Calculated properties

* 1T-PtSe2, +1.5% biaxial strain in the (0001) plane: PBE mean density of states in a window of roughly ±0.2 eV centred on EF 0.252 states/eV per atom
* FeGa2S4, sheet, +2.25% biaxial strain in its plane: PBE+rVV10L mean density of states in a window of roughly ±0.2 eV centred on EF 0.549 states/eV per atom, spin polarization near the Fermi level -65.11 %, maximum local spin moment 3.368 μB
* T′-Pr2CuO4 in I4/mmm, -0.5% biaxial strain in the (001) plane: PBE mean density of states in a window of roughly ±0.2 eV centred on EF 1.746 states/eV per atom, spin polarization near the Fermi level 95.67 %, maximum local spin moment 1.714 μB, strain energy per atom 0.961 meV/atom, half-trace of the in-plane stress tensor (compression negative) -1.909 GPa [experiment: unstrained Pr2CuO4 (I4/mmm): ordered moment 0.4 μB (for Cu, neutron scattering)]
* GaP in #187: revPBE mean density of states in a window of roughly ±0.2 eV centred on EF 0.397 states/eV per atom, average vF 10.57 10⁵ m/s
* ReNbS2Se2 in #187, -1% uniaxial strain along [1-100]: LDA mean density of states in a window of roughly ±0.2 eV centred on EF 0.719 states/eV per atom
* MoSnSe4 in #156, on the lattice of SnMoS4: rev-vdW-DF2 (remark: doubtful) mean density of states in a window of roughly ±0.2 eV centred on EF 0.218 states/eV per atom
* BiBa2SbO6 in #123: PBE mean density of states in a window of roughly ±0.2 eV centred on EF 0.160 states/eV per atom
* L12 Rh3Th: r2SCAN+SOC mean density of states in a window of roughly ±0.2 eV centred on EF 0.836 states/eV per atom, average vF 4.539 10⁵ m/s
* BiCr2 in #139: optB88-vdW (remark: doubtful) mean density of states in a window of roughly ±0.2 eV centred on EF 1.155 states/eV per atom, average vF 3.137 10⁵ m/s
* Al4AuNdGe2 in #166, -1% biaxial strain in the (10-10) plane: PBE (remark: doubtful) mean density of states in a window of roughly ±0.2 eV centred on EF 0.606 states/eV per atom
* CrNbSe4 in P-6m2: PBEsol (remark: doubtful) mean density of states in a window of roughly ±0.2 eV centred on EF 0.509 states/eV per atom
* MoTaS4 in #187, +3.6% biaxial strain in the (0001) plane: RPBE mean density of states in a window of roughly ±0.2 eV centred on EF 0.415 states/eV per atom
* fcc Rh: r2SCAN mean density of states in a window of roughly ±0.2 eV centred on EF 1.248 states/eV per atom, average vF 6.346 10⁵ m/s, temperature of fusion (T_fus) 1977 K [experiment: melting point 2239 K (fcc)]
* RuWTa2 in #123, +3% uniaxial strain along [110]: PBE mean density of states in a window of roughly ±0.2 eV centred on EF 0.467 states/eV per atom, strain energy per atom 11.58 meV/atom, uniaxial stress σ (positive in tension) 7.522 GPa
* Ru2Co3Al5 in P-6m2: LDA mean density of states in a window of roughly ±0.2 eV centred on EF 0.889 states/eV per atom, spin polarization near the Fermi level -6.89 %, maximum local spin moment 0.791 μB
* Co5Ge2Si3 in #123: TPSS mean density of states in a window of roughly ±0.2 eV centred on EF 0.477 states/eV per atom, spin polarization near the Fermi level -24.44 %, maximum local spin moment 0.760 μB
* SiGe in #194: LDA mean density of states in a window of roughly ±0.2 eV centred on EF 0.368 states/eV per atom, average vF 10.97 10⁵ m/s, VRH shear modulus G 30.84 GPa, VRH Young's modulus 82.62 GPa, E − E(P3m1) 259.4 meV/atom, VRH Poisson's ratio 0.340
* AuIrTi6 in #200, -1.5% uniaxial strain along [001]: PBE mean density of states in a window of roughly ±0.2 eV centred on EF 1.217 states/eV per atom
* RuNb in #221, on the lattice of ZrRu: revPBE mean density of states in a window of roughly ±0.2 eV centred on EF 1.756 states/eV per atom, average vF 3.041 10⁵ m/s
* B2 AlNi in #221: LDA mean density of states in a window of roughly ±0.2 eV centred on EF 0.394 states/eV per atom, average vF 7.462 10⁵ m/s, VRH shear modulus G 82.84 GPa, VRH Young's modulus 217.0 GPa, elastic tensor component C11 245.3 GPa, elastic tensor component C12 162.7 GPa [experiment: shear modulus 71.5 GPa (polycrystal, 295 K), Young's modulus 188 GPa (B2, polycrystal, 298 K, stoichiometric), C11 199 GPa, C12 135.4 GPa (single crystal)]
* Ni6CoMn in #25: PBEsol mean density of states in a window of roughly ±0.2 eV centred on EF 1.195 states/eV per atom, spin polarization near the Fermi level -55.03 %, maximum local spin moment 3.019 μB
* Sn4Pt in #68: PBEsol mean density of states in a window of roughly ±0.2 eV centred on EF 0.348 states/eV per atom
* Ni in Fm-3m, started as Fmmm: PBE mean density of states in a window of roughly ±0.2 eV centred on EF 1.694 states/eV per atom, average vF 2.796 10⁵ m/s, spin polarization near the Fermi level -79.90 %, VRH shear modulus G 94.54 GPa, VRH Young's modulus 244.4 GPa, elastic tensor component C11 275.0 GPa [experiment: shear modulus 78.5 GPa (mean of published measurements), Young's modulus 200 GPa (fcc), C11 246.5 GPa (single crystal, 293 K, adiabatic)]
* AlGa in #166: LDA mean density of states in a window of roughly ±0.2 eV centred on EF 0.392 states/eV per atom, average vF 14.25 10⁵ m/s